Calculated properties

MACE-MPA-0 (machine-learned potential) run on SrCdRuO4 (I4mm) finished: cell volume per atom = 14 A^3/atom
DFT-PBE run on Mn3Ho14As12 (R3) finished: cell volume per atom = 22 A^3/atom
PET-MAD-S 1.6 (machine-learned potential) run on Ti4VC2N3 (R3m) finished: bulk modulus B0 = 255 GPa
DFT-PBEsol run on VTi3O8 (Cm) finished: net spin moment = 0.1 μ_B/atom
RPBE run on Zn2HgCd3S6 (Cm) finished: electron effective mass m* = 0.15 m_0
GFN1-xTB (tight binding) run on Al5PAs4 (I-4), -4.5% biaxial strain in the (001) plane finished: minimum optical phonon frequency ω_min at the Γ point (imaginary modes negative) = 84.01 cm^-1
DFT-PBEsol run on LuZr (Cm), -2.4% uniaxial strain along [010] finished: cell length a = 11.99 Å, lattice parameter b = 3.215 Å, cell length c = 11.53 Å, density ρ = 9.105 g/cm^3, ⟨dNN⟩ = 3.156 Å, shortest Zr nearest-neighbour distance = 3.132 Å
GLLB-SC run on Pb3GeO4 (Cm), at 3 GPa finished: theoretical energy gap = 2.7 eV
DFT-PBE run on Pb2ZrTiO6 (Pmm2), +2.4% biaxial strain in the (001) plane finished: strain-induced change in total energy = 6.050 meV atom⁻¹, direction-averaged in-plane stress σip (positive for tension) = 3.172 GPa
DFT-PBE run on Mo5CrN6 (P-3m1) finished: density of states N(E) averaged over approximately EF ± 0.4 eV = 0.564 states/eV per atom
DFT-PBEsol run on ScInN2 (P-3m1) finished: electron effective mass m* = 0.38 m_0
WC run on AlBN2 (R3m), -2% biaxial strain in the (0001) plane (remark: doubtful) finished: directional harmonic mean hole mass ⟨1/mh*⟩⁻¹ = 0.712 m_0
PET-OMAD-S (machine-learned potential) run on SnSi7C8 (P3m1) finished: c44 = 125.0 GPa, ν (Hill average) = 0.195, theoretical Vickers hardness (Hv, empirical model) = 23.09 GPa, vL (polycrystal) = 10.19 km/s, transverse acoustic velocity vT in polycrystalline form = 6.276 km/s, elastic Debye temperature θD = 927.0 K
DFT-r2SCAN run on VHfSe4 (P21/c) finished: density of states N(E) averaged over approximately EF ± 0.4 eV = 0.401 states/eV per atom, spin polarization ratio near the Fermi energy = 73.76 %, largest local spin magnetic moment μ_spin = 1.525 μB
DFT (LDA) run on pyrite-type PdSe2, started as Pbca finished: density of states N(E) averaged over approximately EF ± 0.4 eV = 0.557 states/eV per atom
DFT-PBEsol run on SrKCO3F (P-6m2), +1.5% uniaxial strain along [0001] finished: electron effective mass m* = 0.61 m_0
DFT-r2SCAN run on HfSnSi2O8 (P2) finished: theoretical minimum vertical band gap = 4.346 eV
r2SCAN+rVV10 run on Co8TiNb2Ta (P3m1) (remark: doubtful) finished: net spin moment = 1.0 μ_B/atom
DFT-r2SCAN run on W2GaCuO8 (C2/c), +2% biaxial strain in the (100) plane finished: electron effective mass m* = 1.89 m_0
DFT-PBE run on In2NP (Pmn21) finished: cell volume per atom = 21 A^3/atom
RPBE run on VGe2Sb (R3m) finished: density of states N(E) averaged over approximately EF ± 0.2 eV = 0.872 states/eV per atom, mean magnitude of the group velocity on the Fermi surface = 2.310 10⁵ m/s
PET-OMat-S (machine-learned potential) run on LuLa3O6 (Pm), +5.4% shear strain between [001] and [010] finished: strain-induced change in total energy = 6.356 meV atom⁻¹, shear stress τ = 2.336 GPa
r2SCAN+rVV10 run on W3NbS7Se (Pm), -1% biaxial strain in the (001) plane (remark: doubtful: the average over energy may be far from the value at the Fermi level itself, and can even change the other way) finished: density of states N(E) averaged over approximately EF ± 0.4 eV = 0.225 states/eV per atom
DFT-PBE run on WSiC2 (P63mc), -1.5% biaxial strain in the (0001) plane finished: lattice strain Δd/d0 of the (0001) planes = 0.798 %
DFT (LDA) run on ReSSe (R3m) finished: density of states N(E) averaged over approximately EF ± 0.2 eV = 0.697 states/eV per atom, mean magnitude of the group velocity on the Fermi surface = 3.507 10⁵ m/s
r2SCAN+rVV10 run on HfAl2PbO6 (P4/mmm) finished: theoretical energy gap = 2.5 eV
DFT-PBEsol run on Ga3PAs2 (P3m1), on the lattice of In3PAs2 finished: bulk modulus B0 = 21 GPa
DFT-PBEsol run on SnGeO4 (I41md), +1.5% biaxial strain in the (001) plane (remark: doubtful) finished: mean high-frequency relative permittivity = 4.692, orientationally averaged refractive index in the long-wavelength limit = 2.166
DFT-PBE run on ZrSiCSn (P3m1) (remark: doubtful: the cell's symmetry or starting geometry may have kept it from a lower structure) finished: density of states N(E) averaged over approximately EF ± 0.2 eV = 0.543 states/eV per atom
SevenNet-l3i5+D3(BJ) (machine-learned potential) run on Sc4AlN5 (I4/mmm) finished: c44 = 154.0 GPa, ν (Hill average) = 0.223, vL (polycrystal) = 9.879 km/s, transverse acoustic velocity vT in polycrystalline form = 5.896 km/s, elastic Debye temperature θD = 881.1 K
WC run on Al3ScO6 (Cm), +3.6% biaxial strain in the (100) plane, other dimensions held finished: electron effective mass m* = 0.45 m_0
GW (G0W0 from PBE) run on AlLaO3 (P3m1) finished: theoretical minimum vertical band gap = 3.832 eV; vs experiment: AlLaO3 (R-3c): band gap = 5.6 eV (single crystal, optical measurement)